[PBEsol] AgLiO (space group P4/mmm), at 2.5 GPa: minimum optical phonon frequency ω_min at the Γ point (imaginary modes negative) = 74.46 cm-1
[PBE+D3] Cu₂AsBr (space group #160): minimum optical phonon frequency ω_min at the Γ point (imaginary modes negative) = 45.20 cm-1
[PET-OMAD-S+D3(BJ) (machine-learned potential)] Cd₄Zn₃Se₇ (space group #44): minimum optical phonon frequency ω_min at the Γ point (imaginary modes negative) = 27.68 cm-1
[PET-OMAD-S+D3(BJ) (machine-learned potential)] CaMgCl₄ (space group #12): minimum optical phonon frequency ω_min at the Γ point (imaginary modes negative) = 74.80 cm-1
[rev-vdW-DF2] brucite-type H₂FeO₂: minimum optical phonon frequency ω_min at the Γ point (imaginary modes negative) = 256.7 cm-1
[PBEsol] KSbO3 (space group R-3): minimum optical phonon frequency ω_min at the Γ point (imaginary modes negative) = 130.6 cm-1, mean clamped-ion dielectric constant = 3.232, zero-frequency electronic refractive index (directional average) = 1.798, extraordinary minus ordinary refractive index = -0.189
[LDA] MoSSe, ultrathin sheet: minimum optical phonon frequency ω_min at the Γ point (imaginary modes negative) = 162.4 cm-1
[PBEsol] MgTiO₃ (space group #160): minimum optical phonon frequency ω_min at the Γ point (imaginary modes negative) = -109.6 cm-1
[PET-OMat-S (machine-learned potential)] PdAg₃Cu₂Sn₂ (space group #6): minimum optical phonon frequency ω_min at the Γ point (imaginary modes negative) = 53.09 cm-1
[PBEsol] Na2Be3S4 (space group P-6m2), +1.2% biaxial strain in the (0001) plane: minimum optical phonon frequency ω_min at the Γ point (imaginary modes negative) = 62.75 cm-1, mean clamped-ion dielectric constant = 3.817, zero-frequency electronic refractive index (directional average) = 1.954, extraordinary minus ordinary refractive index = -0.328
[r2SCAN+D3(BJ)] ordered In₀.₅Ga₀.₅Se (space group #160): minimum optical phonon frequency ω_min at the Γ point (imaginary modes negative) = 55.17 cm-1
[PET-OMat-S (machine-learned potential)] Ta₃SbO₁₀ (space group #99): minimum optical phonon frequency ω_min at the Γ point (imaginary modes negative) = -158.2 cm-1
[SevenNet-0 (machine-learned potential)] Heusler MnFe₂Ge (remark: not the ground state): minimum optical phonon frequency ω_min at the Γ point (imaginary modes negative) = 161.4 cm-1
[revPBE] RuIr (space group #123): minimum optical phonon frequency ω_min at the Γ point (imaginary modes negative) = 137.4 cm-1
[PBEsol] Hf2SnGeO8 (space group P2/m): minimum optical phonon frequency ω_min at the Γ point (imaginary modes negative) = 86.65 cm-1, mean clamped-ion dielectric constant = 4.609, zero-frequency electronic refractive index (directional average) = 2.147
[LDA] HgZnS2 (space group P3m1): minimum optical phonon frequency ω_min at the Γ point (imaginary modes negative) = 29.34 cm-1
[PBE+D3(BJ)] PbSnP2 (space group R3m): minimum optical phonon frequency ω_min at the Γ point (imaginary modes negative) = 34.86 cm-1
[PBEsol] ScBiO₄ (space group #82): minimum optical phonon frequency ω_min at the Γ point (imaginary modes negative) = 70.25 cm-1
[PBEsol] ordered K₀.₅Li₀.₅Te (space group #194): minimum optical phonon frequency ω_min at the Γ point (imaginary modes negative) = -37.73 cm-1
[MACE-MPA-0 (machine-learned potential)] ordered SnSe₀.₂₅S₀.₇₅ (space group #221): minimum optical phonon frequency ω_min at the Γ point (imaginary modes negative) = -86.54 cm-1
[PBE] hcp La (space group #194): minimum optical phonon frequency ω_min at the Γ point (imaginary modes negative) = 34.42 cm-1
[PET-OMAD-S (machine-learned potential)] Li₆ZnO₄ (space group #137), +1.5% biaxial strain in the (001) plane: minimum optical phonon frequency ω_min at the Γ point (imaginary modes negative) = 130.9 cm-1
[PET-OMAD-S (machine-learned potential)] InAl₂ (space group #139), at 12 GPa: minimum optical phonon frequency ω_min at the Γ point (imaginary modes negative) = 81.41 cm-1
[PBE+D3] BiTeCl, ultrathin sheet: minimum optical phonon frequency ω_min at the Γ point (imaginary modes negative) = 97.28 cm-1
[PBEsol] 2H-CuAlO₂, at 15 GPa: minimum optical phonon frequency ω_min at the Γ point (imaginary modes negative) = 62.10 cm-1, mean clamped-ion dielectric constant = 5.857; vs observed: CuAlO2 (R-3m) at ambient pressure: electronic permittivity = 5.1 (single crystal, in the basal plane, fit to refractive-index dispersion from interference fringes)
[PBEsol] Ni₃Si (space group #221): minimum optical phonon frequency ω_min at the Γ point (imaginary modes negative) = 209.4 cm-1
[PET-OMat-S (machine-learned potential)] InGaAlP₃ (space group #156): minimum optical phonon frequency ω_min at the Γ point (imaginary modes negative) = 57.20 cm-1
[LDA] MoSe2, sheet, -2% biaxial strain in its plane: minimum optical phonon frequency ω_min at the Γ point (imaginary modes negative) = 171.7 cm-1
[r²SCAN] wurtzite ZnSe (space group #186): minimum optical phonon frequency ω_min at the Γ point (imaginary modes negative) = 55.20 cm-1
[r2SCAN+D3(BJ)] In₄Te₂SeS (space group #156), -3% biaxial strain in the (0001) plane: minimum optical phonon frequency ω_min at the Γ point (imaginary modes negative) = 16.07 cm-1
[EAM (force field)] WRe (space group #65), +2% biaxial strain in the (100) plane: minimum optical phonon frequency ω_min at the Γ point (imaginary modes negative) = 87.48 cm-1
[PET-OMat-S (machine-learned potential)] Ta2Nb3N5 (space group P-6m2), -2.25% biaxial strain in the (0001) plane: minimum optical phonon frequency ω_min at the Γ point (imaginary modes negative) = 87.76 cm-1